DFT results

compound, symmetry, case, theory, remark, computed smallest direct gap [eV], measured
ordered Si0.125Ge0.875, "P3m1, #156", -, PBE, doubtful: the gap is so narrow that the bands may be crossed or inverted, 0.032, -
LuSc3Ga2Al2O12, "R3, #146", +1.2% [0001] uniaxial strain, revTPSS, -, 4.430, -
Hf2TiSiO8, I-4m2, +1.2% uniaxial strain along [110], optB88-vdW, -, 3.595, -
ordered Ge0.25Si0.75, "P3m1, #156", -, r2SCAN, -, 1.002, -
PbHgS2, "R3m, #160", -, LDA, -, 0.848, -
Ag2InScO4, "P-3m1, #164", -, HSEsol, -, 3.118, -
CdSn3O4, -, "free-standing 2D crystal, uniaxial ΔL/L0 = -2% along the in-plane direction orthogonal to a shortest lattice vector", LDA, -, 1.855, -
HgZn3S4, Pm, "+3% biaxial strain in the (010) plane, other dimensions held", LDA, -, 0.658, -
Ga6N5P, "Cm, #8", -, r2SCAN+D3(BJ), -, 0.184, -
Zn2ZrGeO6, R3, -, PBE, -, 3.236, -
HfSSe, "P3m1, #156", -, PBE0@PBE, -, 3.198, -
In2Sb2Se3Te3, R3m, -, r2SCAN, -, 0.334, -
ordered GaP0.25As0.75, "Amm2, #38", -, PBEsol0, -, 1.726, "GaP0.25As0.75 (alloy, F-43m): band gap 1.72 eV (film, photoluminescence)"
GeSiN2O, "Cm, #8", -, LDA, -, 3.533, -
Ag2S, Cmcm, "-2.4% biaxial strain in the (001) plane, other dimensions held", PBE, -, 1.054, unstrained Ag2S (P21/c): band gap 1.1 eV
LiInO2, "P4/nmm, #129", (001) in-plane biaxial strain of -0.75%, LDA, -, 1.186, -
MgCd2Se3, "P21, #4", "uniaxial ε_[010] = +1%, ε⊥ = 0", r2SCAN, -, 1.712, -
CuHgSBr, "Pmma, #51", (100) in-plane biaxial strain of +3%, LDA, doubtful: it relaxed to a cell whose proportions differ from the given one's by over 8%, 0.823, -
BaTeO3, "P21/m, #11", -, HSE06@PBE, -, 3.694, "smallest direct gap 3.8 eV (powder, diffuse reflectance)"
SnWO5, "Pmn21, #31", -, vdW-DF2, -, 1.139, -
Na4GeCS6, "Cm, #8", -, PBE, -, 1.375, -
ScInO3, "R3c, #161", -, GW (G0W0 from PBE), -, 4.221, -
51R-SiC, "R3m, #160", +1.5% [0001] uniaxial strain, r2SCANh, -, 4.132, "unstrained SiC (3C, F-43m): smallest direct gap 6.0 eV (298 K)"
γ-InSe, "R3m, #160", -, HSE06@PBE, -, 0.996, smallest direct gap 1.35 eV (rhombohedral)
Sc4In3N7, C2/m, +2% uniaxial strain along [010], HSE06, -, 2.838, -
ordered Mg0.25Zn0.75O, "Pmm2, #25", under 20 GPa, PBEsol, -, 1.369, "Mg0.25Zn0.75O (alloy, wurtzite, P63mc): band gap 3.8 eV (film, 300 K, optical absorption)"
Cu2InAlO4, "P-3m1, #164", (10-10) in-plane biaxial strain of -1%, HSEsol, -, 3.378, -
PbSi3C4, "Cm, #8", lattice fixed to that of SnSi3C4, HSE06@PBE, -, 2.665, -
2H-Si0.5Ge0.5, -, -, PBE0, -, 1.638, -
ordered Sn0.125Si0.875C, "P3m1, #156", (0001) in-plane biaxial strain of -1.6%, HSE06@PBE, -, 3.189, -
Bi5Sb3S12, Pm, on the lattice of Bi5Sb3Se12, r2SCAN, -, 1.493, -
tetragonal BaO2, I4/mmm, -, PBEsol, -, 2.013, -